{"compound": "sulvanite Cu3NbS4", "space_group": "P-43m", "system": "-1% uniaxial strain along [001]", "method": "r2SCAN", "remark": "without LO-TO splitting", "highest optical phonon frequency at Γ [cm^-1]": 433, "measured": "unstrained Cu3NbS4 (P-43m): highest zone-centre phonon = 440 cm⁻¹ (infrared reflectivity)"}
{"compound": "Al2AsSb", "space_group": "R3m", "system": "biaxial ε∥ = +1.5%, (0001) plane", "method": "PET-OMat-S (machine-learned potential)", "remark": "without LO-TO splitting", "highest optical phonon frequency at Γ [cm^-1]": 344}
{"compound": "alpha-PbO", "space_group": "P4/nmm", "system": "-1.5% biaxial strain in the (001) plane", "method": "PET-OMat-S+D3(BJ) (machine-learned potential)", "remark": "without LO-TO splitting", "highest optical phonon frequency at Γ [cm^-1]": 422}
{"compound": "Ba3O2Se", "space_group": "P-3m1", "method": "PBEsol", "remark": "without LO-TO splitting", "highest optical phonon frequency at Γ [cm^-1]": 340}
{"compound": "HgZn3Se4", "space_group": "P3m1", "method": "PET-OMat-S+D3(BJ) (machine-learned potential)", "remark": "without LO-TO splitting", "highest optical phonon frequency at Γ [cm^-1]": 234}
{"compound": "ThRu2Ge2", "space_group": "I4/mmm", "method": "r2SCAN", "remark": "without LO-TO splitting", "highest optical phonon frequency at Γ [cm^-1]": 284}
{"compound": "rock-salt GaN", "space_group": "Fm-3m", "method": "PBEsol", "remark": "without LO-TO splitting", "highest optical phonon frequency at Γ [cm^-1]": 242, "measured": "GaN (F-43m): highest zone-centre phonon = 552 cm⁻¹"}
{"compound": "Hg2SeTe", "space_group": "R3m", "system": "on the lattice of Cd2SeTe", "method": "PET-MAD-S 1.6+D3(BJ) (machine-learned potential)", "remark": "without LO-TO splitting", "highest optical phonon frequency at Γ [cm^-1]": 168}
{"compound": "B1 titanium monocarbide", "method": "PBE", "remark": "without LO-TO splitting", "highest optical phonon frequency at Γ [cm^-1]": 514}
{"compound": "KBiTiO4", "space_group": "P4/nmm", "method": "MACE-MPA-0 (machine-learned potential)", "remark": "without LO-TO splitting", "highest optical phonon frequency at Γ [cm^-1]": 852}
{"compound": "NaCl-type magnesium selenide", "system": "under uniaxial strain of +0.75% in the [110] direction", "method": "PBE", "remark": "without LO-TO splitting", "highest optical phonon frequency at Γ [cm^-1]": 177}
{"compound": "MgMoO4 (magnesium molybdate)", "space_group": "I41/amd", "method": "PBEsol", "remark": "without LO-TO splitting", "highest optical phonon frequency at Γ [cm^-1]": 945}
{"compound": "MgBi2TiO6", "space_group": "R-3", "method": "revPBE", "remark": "without LO-TO splitting", "highest optical phonon frequency at Γ [cm^-1]": 649}
{"compound": "Al2PAs", "space_group": "R3m", "system": "biaxial ε∥ = -1.2%, (0001) plane", "method": "PBE", "remark": "without LO-TO splitting", "highest optical phonon frequency at Γ [cm^-1]": 417}
{"compound": "Cs2LiSbI6", "space_group": "Fm-3m", "system": "at 6 GPa", "method": "WC", "remark": "without LO-TO splitting", "highest optical phonon frequency at Γ [cm^-1]": 372}
{"compound": "CdZn3F8", "space_group": "C2/m", "method": "PBEsol", "remark": "without LO-TO splitting", "highest optical phonon frequency at Γ [cm^-1]": 494}
{"compound": "HfSnSSe3", "space_group": "P3m1", "system": "at 4.5 GPa", "method": "PET-OMat-S+D3(BJ) (machine-learned potential)", "remark": "without LO-TO splitting", "highest optical phonon frequency at Γ [cm^-1]": 338}
{"compound": "Cu2Br3I", "space_group": "P-6m2", "method": "SevenNet-0 (machine-learned potential)", "remark": "without LO-TO splitting", "highest optical phonon frequency at Γ [cm^-1]": 170}
{"compound": "K2NaInAs2", "space_group": "Ibam", "method": "PET-MAD-S 1.6+D3(BJ) (machine-learned potential)", "remark": "without LO-TO splitting", "highest optical phonon frequency at Γ [cm^-1]": 220}
{"compound": "GeSi3O8", "space_group": "Immm", "method": "MACE-MPA-0 (machine-learned potential)", "remark": "without LO-TO splitting", "highest optical phonon frequency at Γ [cm^-1]": 896}
{"compound": "wurtzite boron nitride", "method": "PBEsol", "remark": "without LO-TO splitting", "highest optical phonon frequency at Γ [cm^-1]": 1119, "measured": "BN (hexagonal, P63/mmc): highest zone-centre phonon = 1370 cm⁻¹ (Lorentz oscillator parameters from literature infrared data)"}
{"compound": "YTeCl", "space_group": "P63mc", "system": "on the lattice of BiTeCl", "method": "PBE+D3(BJ)", "remark": "without LO-TO splitting", "highest optical phonon frequency at Γ [cm^-1]": 223}
{"compound": "W3MoS8", "space_group": "P-6m2", "system": "under uniaxial strain of -1.2% in the [0001] direction", "method": "PBE+D3(BJ)", "remark": "without LO-TO splitting", "highest optical phonon frequency at Γ [cm^-1]": 468}
{"compound": "AgZn", "space_group": "P4/mmm", "method": "r2SCAN", "remark": "without LO-TO splitting", "highest optical phonon frequency at Γ [cm^-1]": 157}